DFT results

Calculations on CdIrO5Sr2 in Immm with DFT (PBEsol) yield a calculated VBM–CBM gap of 0.00 eV.
With DD-r²SCANH, we obtain for COS (carbonyl sulfide) in R3m (under biaxial strain of -1% in the (10-10) plane) a calculated VBM–CBM gap of 8.51 eV.
Calculations on Ti2SnPtS8 in P3m1 (-2.4% biaxial strain in the (0001) plane) with rev-vdW-DF2 (remark: doubtful: the gap is so narrow that the bands may be crossed or inverted) yield a calculated VBM–CBM gap of 0.04 eV.
With hybrid DFT (HSE06), we obtain for K2O7PbSn2Sr in P3 a calculated VBM–CBM gap of 4.24 eV.
Calculations on Xe in P63/mmc (-3.6% biaxial strain in the (0001) plane) with HISS yield a calculated VBM–CBM gap of 7.82 eV. As measured, unstrained Xe (solid, Fm-3m) has a band gap of 9.33 eV.
Calculations on C8H14O6Se2 in P-1 with PBEsol+D3 yield a calculated VBM–CBM gap of 4.00 eV.
Calculations on Al2Ga3P4Sb in Imm2 (under biaxial strain of +4.5% in the (001) plane) with SCAN yield a calculated VBM–CBM gap of 0.87 eV.
With DFT (r2SCAN), we obtain for Ca3FeMn2O9 in P3m1 (fixed Sr3Mn2FeO9 cell) a calculated VBM–CBM gap of 0.00 eV.
With HSEsol, we obtain for Al4AuCuY6 in I4/mmm a calculated VBM–CBM gap of 0.00 eV.
Calculations on Bi2O6Te in Aea2 with DFT (PBEsol) yield a calculated VBM–CBM gap of 1.28 eV.
Calculations on Al2Ba2O5 in P4/mmm (at p = 20 GPa) with hybrid DFT (HSE06) yield a calculated VBM–CBM gap of 2.61 eV.
Calculations on a 2D form of Sb2S3 (antimony trisulfide) (fixed Sb2Se3 cell) with HSE06@PBE yield a calculated VBM–CBM gap of 1.62 eV.
Calculations on Hg3Pb3S4Te2 in P3m1 with DFT (PBEsol) yield a calculated VBM–CBM gap of 0.00 eV.
With HSE12s, we obtain for Ag2MgMoSe4 in I-4 (remark: not the ground state) a calculated VBM–CBM gap of 1.53 eV.
With DFT (PBEsol), we obtain for AgCo2Cu4Mg in Pmm2 (fixed Co2Cu4AgAl cell) a calculated VBM–CBM gap of 0.00 eV.
Calculations on TiNbPd8 in P4/m with DFT (LDA) yield a calculated VBM–CBM gap of 0.00 eV.
Calculations on PtSiTi in P63mc with optPBE-vdW yield a calculated VBM–CBM gap of 0.00 eV.
Calculations on B2Fe2Mn in P4/mbm with hybrid DFT (HSE06) yield a calculated VBM–CBM gap of 0.00 eV.
With r²SCAN+D3(BJ), we obtain for CSe2 (carbon diselenide) in Cmce (at p = 0.5 GPa) a calculated VBM–CBM gap of 1.96 eV.
Calculations on Mo4Nb2Ta in R3m with hybrid DFT (HSE06) yield a calculated VBM–CBM gap of 0.00 eV.
With PBEsol+SOC, we obtain for Ti2PtAl3 in P63/mmc (+3% biaxial strain in the (0001) plane, other dimensions held) a calculated VBM–CBM gap of 0.00 eV.
With MVS, we obtain for FeNbO6Pb2 in Fm-3m (+2.4% uniaxial deformation along [110], cell otherwise fixed) (remark: not the ground state) a calculated VBM–CBM gap of 1.14 eV. Measurements on unstrained PbFe0.5Nb0.5O3 (perovskite, Cm) find a band gap of 2.67 eV (ceramic).
Calculations on AgAuCuIn in F-43m with BLYP yield a calculated VBM–CBM gap of 0.00 eV.
Calculations on Cu5RuAl6 in Cmmm with hybrid DFT (HSE06) yield a calculated VBM–CBM gap of 0.00 eV.